We ran mTASK on a sheet of Pt2SSe2Te (P21) (3 layers) (remark: doubtful) and found that its valence band maximum below the vacuum level is 5.67 eV. When a neutral S vacancy (site 1 of 6) in CdZn7S6Se2 (P1) (32-atom cell) is calculated with r²SCAN, the calculated maximum bandgap in the neighbourhood of the Fermi energy is 1.989 eV and the calculated energy gap between occupied and unoccupied states is 1.989 eV. When the (100) surface of SmNi2Ge2 (I4/mmm) (4.1 Å film) is calculated with BEEF-vdW, the magnetic moment per atom is 1.18 Bohr magnetons per atom. When monoclinic BaIn₂P₂ (C2/m, monoclinic) is calculated with PBEsol, the mean atomic volume is 27.3 Å³/atom. In the lab, BaIn2P2 (P21/m) shows a volume of 26.92 Å³/atom (90 K, diffraction).